Calculated properties

According to PBEsol, BeGaAlO4 (beryllium gallium aluminum oxide) in Pnma, no. 62 has a formation energy per atom of -2.62 eV/atom.

At the the study of doping limits (r²SCAN, against HSE06's band edges) level, CsTlGa2S4 (cesium thallium gallium sulfide) in C2/c, no. 15 shows an n-type doping limit (E_CBM − E_F) of 0.94 eV.

According to band alignment (HSE06, as a correction to r²SCAN+rVV10), the (010) surface of BeZnAsI in Cc (against: water) (remark: a learned potential puts a cut that couldn't be used 0.08 J/m² lower) has a HSE06 driving force for photocatalytic H₂ evolution at pH 7 of 0.90 eV, a VBM offset below the O₂/H₂O redox level at pH 7 (HSE06) of 0.65 eV and a lesser of the H₂ and O₂ evolution margins in neutral water at the lowest-energy facet with the HSE06 hybrid functional of 0.65 eV.

At the r2SCAN level, a (0001) slab of NaAlSi (sodium aluminum silicide) in P63/mmc, no. 194 (differently terminated) (remark: may be polar) shows a surface energy σ of 0.68 J/m^2.

In the lab, GdVO4 (I41/amd) shows a bulk modulus of 114.6 GPa (powder, ultrasonic measurements). At the r2SCAN level, gadolinium orthovanadate in Ia-3d, no. 230 shows an incompressibility of 98 GPa.

At the r2SCAN level, erbium oxide fluoride(0001) in R-3m, no. 166 shows a surface energy σ of 0.55 J/m^2.

At the HSE06 level, Ba2HfGeO6 in Fm-3m, no. 225 shows a computed smallest valence-to-conduction band separation at the same k-point of 5.97 eV, a computed fundamental gap including spin–orbit effects of 5.91 eV, a ρ_calc of 7.93 g/cm3 and a formation energy with respect to competing phases of 72 meV atom⁻¹.

At the r2SCAN level, LaZrAs (lanthanum zirconium arsenide) in P4/nmm, no. 129 shows a shear modulus μ of 44 GPa and an E of 110 GPa.

At the r2SCAN level, a (20-1) slab of Nd7ThRu8O24 (neodymium thorium ruthenium oxide) in Pm, no. 6 shows a surface energy σ of 1.50 J/m^2.

At the HSE06 level, Li2CuP (lithium copper phosphide) in P63/mmc, no. 194 shows a computed electronic band gap of 0.00 eV.

At the PBEsol level, a neutral missing O atom in KSr3Ir2Ta2O12 in P42/n, no. 86 (under oxygen-rich conditions) shows a ΔE_f of 4.35 eV.

At the r²SCAN+rVV10 level, Ta35AgTe5Se5 in P2, no. 3 shows a ρ_calc of 13.54 g/cm3, a formation energy with respect to competing phases of 35 meV atom⁻¹, a cohesive energy (E_coh) of 7.21 eV/atom and a density of states at the Fermi energy of 0.71 per eV per atom.

At the r2SCAN level, K2ZnH4 in Pnma shows a formation energy per atom of -0.33 eV/atom.

At the RPBE level, MgPtBi in F-43m shows a RPBE ΔE_ads(*H) of -0.25 eV.

Experiment gives Na3As (Na3As type, P63/mmc) a density of 2.37 g/cm³ (X-ray density). According to HSE06, trisodium arsenide in P63/m, no. 176 has a ρ_calc of 1.97 g/cm3.

According to r2SCAN, Sc3In(AsO4)4(112) in P-4m2, no. 115 has a surface energy σ of 1.55 J/m^2.

At the r²SCANh level, Zn16GaGe8Si8As31 in P1, no. 1 shows a ρ_calc of 5.02 g/cm3.

According to r2SCAN, InN in F-43m has a magnetization M of 0.00 μ_B/atom.

At the r2SCAN level, a (001) slab of Sc7Pd40Sn8Si (scandium palladium tin silicide) in I4/mmm, no. 139 shows a work function Φ of 4.69 eV.

According to r2SCAN, B2 HfCo(221) has a surface energy σ of 2.49 J/m^2.

According to r²SCAN+rVV10, Rb3Al2Si2 (rubidium aluminum silicide) in I4/mmm, no. 139 has an area fraction of the dominant facet family in the Wulff shape of 57 % and an elongation of the crystal's equilibrium form of 1.

According to r2SCAN, Zn11SnTe8Se4 in P1, no. 1 has an ε_∞ (r2SCAN) of 8.15.

At the r2SCAN level, a (012) slab of La3Ni2Cu9 intermetallic in Immm, no. 71 (NSP calculation) shows a surface energy σ of 1.20 J/m^2.

According to r2SCAN, Fe35Ga2Al7Si26 in R-3 has a ρ_calc of 6.85 g/cm3, a formation energy with respect to competing phases of 24 meV atom⁻¹, a cohesive energy (E_coh) of 4.77 eV/atom and a density of states at the Fermi energy of 0.25 per eV per atom.

According to r2SCAN, Gd16Bi2O27 (gadolinium bismuth oxide) in C2/m, no. 12 has an incompressibility of 132 GPa.

According to r²SCANh, Ca2LaSbO6 in P21/c, no. 14 has a computed electronic band gap of 5.25 eV.

According to PBEsol against the same mixture relaxed again, Ti2Fe4SnSi in P4/mmm (compare: mixture) has a ΔE vs. competing-phase mixture (PBEsol) of -66 meV atom⁻¹.

At the r2SCAN level, InNb2MoO6 (indium niobium molybdenum oxide) in Amm2, no. 38 shows a magnetization M of 0.00 μ_B/atom.

According to r²SCAN+U, MgVP4O12 in C2/c, no. 15 has a shear modulus μ of 45 GPa and an E of 111 GPa.

At the r²SCAN+U level, Y3TiO6 (yttrium titanium oxide) in R-3, no. 148 shows an atomic volume of 13.8 Å^3/atom.

According to r2SCAN, Co15RuAl15B (cobalt ruthenium aluminum boride) in Cm, no. 8 has an atomic volume of 11.2 Å^3/atom.

At the r2SCAN level, Ni2SbTe in P-3m1 shows an incompressibility of 114 GPa.